Calculated properties

La2Pd2O5 [P42/m]
functional: HISS
calculated band-gap energy: 3.91 eV

MgIn6Sn2 [P-3m1], (10-11) surface, 8.2 Å film
functional: mTASK
calculated band-gap energy: 0.00 eV

Ca2NF (calcium nitride fluoride) [Fd-3m, no. 227], (001) surface plane, 12.3 Å film
functional: HSE06
calculated band-gap energy: 2.12 eV

PdYAs(100) surface [Pnma, no. 62], 10.4 Å film
functional: HISS+SOC
calculated band-gap energy: 0.15 eV

Sc6IrSb2 [P-62m], (10-10) surface, 19.8 Å film
functional: HSE06
calculated band-gap energy: 0.00 eV

Zr6BSb2 [P-62m, no. 189]
functional: TM
calculated band-gap energy: 0.00 eV

Zr2N2O [C2/m], (010) surface, 8.5 Å film
functional: r2SCAN
calculated band-gap energy: 1.76 eV

InPdU(10-10) surface [P-62m, no. 189], 6.2 Å film
functional: r2SCAN
calculated band-gap energy: 0.00 eV
lab value: bulk InPdU (ZrNiAl type, P-62m): band gap = 0 eV (a metal, no gap)

Sr2Pd3 [Cmce], (110) surface, 7.2 Å film
functional: HSE06
calculated band-gap energy: 0.00 eV

Rh2LaP2(100) surface [P4/nmm, no. 129], 10.4 Å film
functional: HISS
calculated band-gap energy: 0.00 eV

AgCl (silver chloride) [R3m, no. 160]
functional: r2SCAN
calculated band-gap energy: 1.64 eV
lab value: AgCl (rock-salt, Fm-3m): band gap = 3.2 eV (300 K, indirect)

Ca3WO6 (tricalcium tungstate) [R-3, no. 148]
functional: mBJ
calculated band-gap energy: 4.52 eV
lab value: Ca3WO6 (P21/c): band gap = 3.6 eV (powder, diffuse reflectance)

AlGa2As3 [C2, no. 5]
functional: HSE06
calculated band-gap energy: 1.73 eV

Nb2HfN(101) surface [P4/nmm, no. 129], 9.3 Å film
functional: HSE06
calculated band-gap energy: 0.00 eV

LiN3 (lithium azide) [R-3m, no. 166], (11-20) surface plane, 8.1 Å film
functional: sX-LDA
calculated band-gap energy: 4.34 eV

MgPtPdGe [F-43m], (110) surface, 8.8 Å film
functional: r2SCAN
calculated band-gap energy: 0.00 eV

Cu2CoRuTi4 [P4mm, no. 99]
functional: r2SCAN
calculated band-gap energy: 0.00 eV

BiSn3LiTe5 [R3m, no. 160]
functional: HSEsol
calculated band-gap energy: 0.51 eV

YLa2Sb2 [P4/mbm, no. 127]
functional: HSE12+SOC
calculated band-gap energy: 0.00 eV

Cs2ReFBr5 [I4mm], (100) surface, 3.7 Å film
functional: r²SCAN+D3(BJ)
remark: not the ground state
calculated band-gap energy: 1.87 eV

BiSnGa, (110) film, about 12 Å thick, with Zn for the outermost Ga
functional: HSE06
calculated band-gap energy: 0.00 eV

PtHgCl6 [C2/m, no. 12], sheet, 1 layer
functional: SCAN+rVV10
calculated band-gap energy: 1.53 eV

Ce2O2S [P-3m1]
functional: HSE06
remark: doubtful
calculated band-gap energy: 1.84 eV

PtZnLa2O6(11-20) surface [R-3, no. 148], 11.4 Å film
functional: HISS+SOC
calculated band-gap energy: 2.96 eV